Computed values

## Tl₂WF₆ [No. 164]
DFT-r2SCAN results
near-Fermi-level density of states (DOS, window half-width ≈ 0.2 eV): 1.308 states/eV per atom
elastic stiffness constant C11: 32.56 GPa
elastic stiffness constant C12: 41.63 GPa
elastic stiffness constant C13: 25.13 GPa
elastic stiffness constant C33: 39.84 GPa
elastic stiffness constant C44: 12.13 GPa

## Ti2VSi3 [Amm2], -0.5% biaxial strain in the (010) plane
DFT (LDA) results
near-Fermi-level density of states (DOS, window half-width ≈ 0.2 eV): 0.647 states/eV per atom
strain energy per atom: 0.492 meV/atom
direction-averaged in-plane stress σip (positive for tension): -1.125 GPa

## cobalt (Co) [No. 223]
DFT (LDA) results
near-Fermi-level density of states (DOS, window half-width ≈ 0.2 eV): 1.240 states/eV per atom
spin polarisation of the electronic states near the Fermi level: -69.19 %
largest atomic spin magnetic moment: 1.601 μ_B
experiment: Co (P63/mmc): ordered moment 1.71 μB (powder, for Co)

## V₄SnC₂Se [No. 187]
LAK results
near-Fermi-level density of states (DOS, window half-width ≈ 0.2 eV): 0.652 states/eV per atom

## MnRh₂Al [No. 123]
DFT (LDA) results
near-Fermi-level density of states (DOS, window half-width ≈ 0.2 eV): 0.441 states/eV per atom
mean Fermi speed: 2.977 10⁵ m/s
spin polarisation of the electronic states near the Fermi level: 75.23 %
largest atomic spin magnetic moment: 3.333 μ_B

## VPd₅As [No. 123]
HSE12 results
remark: doubtful: the cell isn't fully relaxed
near-Fermi-level density of states (DOS, window half-width ≈ 0.2 eV): 0.235 states/eV per atom
spin polarisation of the electronic states near the Fermi level: 39.74 %
largest atomic spin magnetic moment: 2.229 μ_B

## Ti₆ZnGa [No. 200], (001) biaxial strain, ε = +3%
DFT (LDA) results
near-Fermi-level density of states (DOS, window half-width ≈ 0.2 eV): 0.980 states/eV per atom

## Ni₄CuIn [No. 216]
DFT-HSE06 results
near-Fermi-level density of states (DOS, window half-width ≈ 0.2 eV): 0.633 states/eV per atom

## Ag₈Cu [No. 12], (100) biaxial strain, ε = +4.5%
DFT-PBEsol results
near-Fermi-level density of states (DOS, window half-width ≈ 0.2 eV): 0.270 states/eV per atom
strain energy per atom: 33.90 meV/atom
direction-averaged in-plane stress σip (positive for tension): 6.730 GPa

## diplatinum silicide (Pt₂Si) [No. 139], -2% uniaxial deformation along [110]
rMS-RPBEl results
near-Fermi-level density of states (DOS, window half-width ≈ 0.2 eV): 0.240 states/eV per atom
mean Fermi speed: 11.01 10⁵ m/s
strain energy per atom: 7.390 meV/atom
uniaxial stress (+ tensile, − compressive): -7.780 GPa

## BaNi₂Ga₅ [No. 71]
DFT-PBEsol results
near-Fermi-level density of states (DOS, window half-width ≈ 0.2 eV): 0.328 states/eV per atom

## Pt₂AuSn₄ [No. 166], (0001) biaxial strain, ε = +1%
DFT-r2SCAN results
near-Fermi-level density of states (DOS, window half-width ≈ 0.2 eV): 0.310 states/eV per atom
strain energy per atom: 2.572 meV/atom
direction-averaged in-plane stress σip (positive for tension): 1.834 GPa

## MnPtPd₂ [No. 123]
WC results
near-Fermi-level density of states (DOS, window half-width ≈ 0.2 eV): 1.044 states/eV per atom
mean Fermi speed: 3.199 10⁵ m/s
spin polarisation of the electronic states near the Fermi level: 17.16 %
largest atomic spin magnetic moment: 3.596 μ_B
orbital magnetic moment μL of the most magnetic species: 0.045 μ_B

## Pd3Si [Pm-3m], on the lattice of Ni3Si
SCAN results
near-Fermi-level density of states (DOS, window half-width ≈ 0.2 eV): 0.238 states/eV per atom
mean Fermi speed: 3.693 10⁵ m/s

## Ti₂ZnGa₃ [No. 65], -0.5% uniaxial deformation along [100]
HISS results
near-Fermi-level density of states (DOS, window half-width ≈ 0.2 eV): 0.270 states/eV per atom

## CV2 [P-3m1], +1% biaxial strain in the (11-20) plane
v2-sregTM results
remark: doubtful: the average over energy may be far from the value at the Fermi level itself, and can even change the other way
near-Fermi-level density of states (DOS, window half-width ≈ 0.2 eV): 0.445 states/eV per atom